DFT results

Q: What does mBJ give for K3TaTe4 in I-43m?
A: The mean electron effective mass is 1.08 electron masses.

As measured, SnS2 (P-3m1) has a formation enthalpy of -150 kJ/mol (298 K, thermochemical tables).
Q: What does rSCAN give for orthorhombic SnS2 in #60?
A: The formation energy is -0.32 eV per atom.

Q: What does r2SCAN+D3(BJ) give for orthorhombic OsOI2 in #71?
A: The volume is 24.7 Å³ per atom.

Q: What does GGA-PBEsol give for rhombohedral BaLa2Ni in #160?
A: The computed band gap is 0.00 eV.

Task: estimate the LDA result for B2 RhAl.
Answer: volume 12.9 Å³ per atom

Q: What does TM give for rhombohedral Ge2Si2C in #160 ((0001)-plane biaxial strain: +1.2%)?
A: The computed band gap is 0.00 eV.

Task: estimate the LDA result for monoclinic Zn2Si2Sb3As in #5.
Answer: formation energy 0.01 eV per atom

Q: What does HSE give for Ca2SrHf2O7 in I4/mmm?
A: The volume is 14.1 Å³ per atom.

Task: estimate the GGA-PBEsol result for trigonal BaSr2NiSi2O8 in #164.
Answer: bulk modulus 114 GPa

Task: estimate the PET-OMAD-S (machine-learned potential) result for tetragonal Au5AgZn in #123.
Answer: lowest optical phonon at the zone centre (negative if imaginary) 56.70 cm⁻¹

Task: estimate the GGA-PBEsol result for tetragonal Cs2NaLiS2 in #115.
Answer: hole mass (harmonic mean over directions) 1.195 m_e, shear modulus (Hill average) 12.41 GPa, Young's modulus (Hill average) 31.69 GPa, elastic constant C11 41.64 GPa and elastic constant C12 13.84 GPa

Q: What does HSE give for monoclinic TaNb3B4 in #8 (remark: without LO-TO splitting)?
A: The highest zone-center phonon frequency is 646 cm⁻¹.